First-principles data

## PtCu6 (R-3m, #166), -3% biaxial strain in the (0001) plane
EAM (force field) results
strain energy per atom: 20.74 meV/atom
direction-averaged in-plane stress σip (positive for tension): -10.07 GPa

## ordered Hf0.5Ti0.5B (P2_1/m, #11), +0.5% biaxial strain in the (001) plane
DFT-PBE results
density of electronic states g(E) within roughly 0.2 eV on either side of the Fermi level: 0.514 states/eV per atom
strain energy per atom: 0.631 meV/atom
direction-averaged in-plane stress σip (positive for tension): 2.155 GPa

## Ti2SnO6 (C2, #5), -1% biaxial strain in the (001) plane
PET-OMat-S (machine-learned potential) results
average volume per atom: 19.6 A^3/atom

## Fe2Cr3CoO8 (Cm, #8)
PBE+U results
average volume per atom: 11.0 A^3/atom

## TaReMo2P4 (Pmm2, #25)
DFT-PBE results
density of electronic states g(E) within roughly 0.2 eV on either side of the Fermi level: 0.375 states/eV per atom

## Ti2MoNbRu4 (Pmmm, #47), -1.2% biaxial strain in the (100) plane
DFT-PBE results
density of electronic states g(E) within roughly 0.2 eV on either side of the Fermi level: 0.857 states/eV per atom
strain energy per atom: 5.460 meV/atom
direction-averaged in-plane stress σip (positive for tension): -4.815 GPa

## ordered Sr0.5Ca0.5RuO3 (Imm2, #44), -0.75% uniaxial strain along [100]
DFT-r2SCAN results
cell parameter a: 5.456 Å
lattice parameter b: 7.746 Å
unit-cell edge length c: 5.594 Å
density ρ: 5.983 g/cc
⟨dNN⟩: 2.064 Å
shortest center-to-vertex distance in the Ru coordination polyhedron: 1.977 Å

## CoPdSi (F-43m)
DFT-PBEsol results
min. optical phonon freq. at Γ (imag. as negative): 241.4 cm⁻¹

## YIn3O6 (R3, #146)
DFT-PBEsol results
density ρ: 6.671 g/cc
⟨dNN⟩: 2.144 Å
cell parameter a: 5.571 Å
unit-cell edge length c: 14.71 Å
mean Y-site bond distance (CN = 6): 2.271 Å

## TaNbO5 (Pmc21)
DFT-PBE results
cell parameter a: 3.601 Å
lattice parameter b: 5.757 Å
unit-cell edge length c: 12.05 Å
density ρ: 4.705 g/cc
⟨dNN⟩: 1.864 Å
shortest center-to-vertex distance in the Ta coordination polyhedron: 1.820 Å

## ZnGeN2 (R3m, #160), at 7.5 GPa
PET-OMat-S (machine-learned potential) results
average volume per atom: 11.4 A^3/atom
experiment: ZnGeN2 (Pna21) at ambient pressure: volume = 11.40 Å³/atom (diffraction)

## VSn2S6 (P-3m1, #164), -2% biaxial strain in the (0001) plane
DFT (LDA) results
net magnetization: 0.11 μB per atom

## cubic antiperovskite Ca3NP
DFT-PBE results
harmonic mean of the directional hole effective masses: 0.229 m_e

## ScInC3N6 (R3c, #161)
DFT-PBEsol results
density ρ: 3.064 g/cc
⟨dNN⟩: 1.403 Å
cell parameter a: 6.025 Å
unit-cell edge length c: 28.95 Å
mean Sc-site bond distance (CN = 6): 2.191 Å

## wurtzite InSb (P63mc), +1.6% uniaxial strain along [1-100]
PET-OMat-S (machine-learned potential) results
remark: without LO-TO splitting
ω_max(Γ): 161 cm⁻¹
experiment: unstrained InSb (zincblende, F-43m): highest zone-centre phonon = 179.6 cm⁻¹ (300 K, polarized micro-Raman)

## ordered Mg0.5Zn0.5Cl2 (Cmmm, #65)
SevenNet-l3i5 (machine-learned potential) results
min. optical phonon freq. at Γ (imag. as negative): -27.96 cm⁻¹

## tetragonal CsAuCl3 perovskite (I4/mmm, #139)
DFT (LDA) results
computed bandgap: 0.00 eV

## ordered PbZr0.5Ti0.5O3 (Pmm2, #25)
DFT-PBE results
average volume per atom: 14.3 A^3/atom

## Pt2Si (P-62m), +2.4% uniaxial strain along [0001]
DFT-r2SCAN results
average volume per atom: 14.7 A^3/atom
experiment: unstrained Pt2Si (I4/mmm): volume = 15.49 Å³/atom (diffraction)

## NbRuCo2 (P4/mmm, #123)
DFT-PBE results
remark: without LO-TO splitting
ω_max(Γ): 227 cm⁻¹

## CaBe2Ge2-type SrPt2As2
DFT-PBE results
cell parameter a: 4.544 Å
unit-cell edge length c: 9.953 Å
density ρ: 10.14 g/cc
⟨dNN⟩: 2.714 Å

## Au (Fm-3m)
DFT-r2SCAN results
density of electronic states g(E) within roughly 0.2 eV on either side of the Fermi level: 0.271 states/eV per atom
mean Fermi speed: 14.23 10⁵ m/s
G_Hill: 19.15 GPa
Young's modulus E in the Hill approximation: 55.21 GPa
C11: 171.6 GPa
C12: 148.8 GPa
experiment: shear modulus = 27 GPa, Young's modulus = 81 GPa (fcc), C11 = 192.44 GPa (single crystal, 296.5 K), C12 = 163.8 GPa (single crystal)

## ordered HgGa0.5Al0.5S2 (I-4, #82), on the lattice of Au2GaAlS4
DFT-PBE results
computed bandgap: 0.00 eV

## TaNb2CN2 (Cm, #8)
AM05 results
heat of formation: -1.09 eV atom⁻¹

## MgGaAlO4 (Imma)
DFT-PBE results
average volume per atom: 10.3 A^3/atom

## ordered TiW0.5Mo0.5C2 (C2/m, #12), +1% biaxial strain in the (001) plane
DFT-r2SCAN results
maximum first-shell bond length around titanium: 2.184 Å
strain along the (001) plane normal: -0.504 %

## HfTiNbN3 (P-3m1), +3% uniaxial strain along [0001]
DFT-r2SCAN results
computed bandgap: 0.00 eV

## Sb2Si2O7 (Fd-3m, #227)
DFT-r2SCAN results
average volume per atom: 10.4 A^3/atom

## B2 FeAl, +2.4% biaxial strain in the (001) plane, other dimensions held
DFT-PBEsol results
density of electronic states g(E) within roughly 0.2 eV on either side of the Fermi level: 1.133 states/eV per atom
mean Fermi speed: 2.963 10⁵ m/s
DOS spin polarization near EF: -76.71 %
highest spin moment of any atom: 0.776 Bohr magnetons
strain energy per atom: 16.57 meV/atom
direction-averaged in-plane stress σip (positive for tension): 8.907 GPa
experiment: unstrained FeAl (Pm-3m): ordered moment = 0 μB (for Fe)

## In2GaAsSb2 (Pmn2_1, #31), +1.2% uniaxial strain along [100]
DFT-PBEsol results
maximum first-shell bond length around arsenic: 2.684 Å
average lateral strain: -0.312 %

## GaP (R-3m, #166)
r2SCAN+D3(BJ) results
average volume per atom: 20.4 A^3/atom
experiment: GaP (F-43m): volume = 20.24 Å³/atom (diffraction)

## CaZnO2 (P3m1, #156), -3% biaxial strain in the (11-20) plane
DFT-HSE06 results
computed direct gap Eg,dir: 3.281 eV